Computed values

Crystal & Symmetry & System & Functional & Remark & Result & lab value \\
\hline
Ni$_2$O$_5$Ti & C2/c & - & DFT (r2SCAN) & - & highest spin moment of any atom 1.020 μB & - \\
LiCrS2 & C2/m & - & DFT (r2SCAN) & - & highest spin moment of any atom 2.870 μB & LiCrS2 (P-3m1): ordered moment = 2.26 μB (for Cr, by neutron scattering) \\
ordered VS$_{1.5}$Se$_{0.5}$ & - & ultrathin sheet, in-plane ε$_{xx}$ = ε$_{yy}$ = +2% & r²SCAN+rVV10 & - & highest spin moment of any atom 1.119 μB & - \\
CoTiF6 & Fm-3m & on the lattice of CoZrF6 & hybrid DFT (HSE06) & - & highest spin moment of any atom 2.820 μB & - \\
NiCl2 & R-3m & on the lattice of NiBr2 & rev-vdW-DF2 & - & highest spin moment of any atom 1.446 μB & unstrained NiCl2 (CdCl2 type, R-3m): ordered moment = 2.11 μB (for Ni) \\
GaS$_2$Se$_2$V & Pm & shear strain of +1.2% between the [001] and [010] directions & PBE+D3(BJ) & doubtful & highest spin moment of any atom 0.330 μB & - \\
CIn$_2$SV & P-6m2 & - & hybrid DFT (HSE06) & - & highest spin moment of any atom 1.475 μB & - \\
BiClEuO$_2$ & Cmcm & - & PBE+U & - & highest spin moment of any atom 6.730 μB & - \\
alpha-Cr$_2$O$_3$ & - & - & DFT (LDA) & - & highest spin moment of any atom 2.189 μB & ordered moment = 2.76 μB (corundum, for Cr) \\
cubic double perovskite NiO$_6$Sr$_2$W & - & - & rSCAN & - & highest spin moment of any atom 1.656 μB & NiO6Sr2W (I4/m): ordered moment = 1.9 μB (for Ni, give or take 0.2, at 1.5 K, by neutron diffraction, on a powder) \\
Ag2Ni2OF6 & Fd-3m & - & PBE+U & - & highest spin moment of any atom 1.830 μB & - \\
B$_6$Ni$_{21}$Pb$_2$ & Fm-3m & - & DFT (PBE) & - & highest spin moment of any atom 0.230 μB & - \\
Cr$_2$I$_2$OS & Pmm2 & at 1 GPa & rev-vdW-DF2 & - & highest spin moment of any atom 2.949 μB & - \\
CoNi$_2$O$_6$W & R3 & - & hybrid DFT (HSE06) & - & highest spin moment of any atom 2.669 μB & - \\
Cu$_2$NNi$_2$ & P4/mmm & ε_[110] = +0.8%, uniaxial & DFT (PBEsol) & - & highest spin moment of any atom 0.228 μB; E$_{strained}$ − E$_{unstrained}$ 0.317 meV atom⁻¹; uniaxial tensile stress (negative in compression) 1.191 GPa & - \\
Lu2CrFeO6 & P21/c & - & PBE+U & - & highest spin moment of any atom 4.270 μB & - \\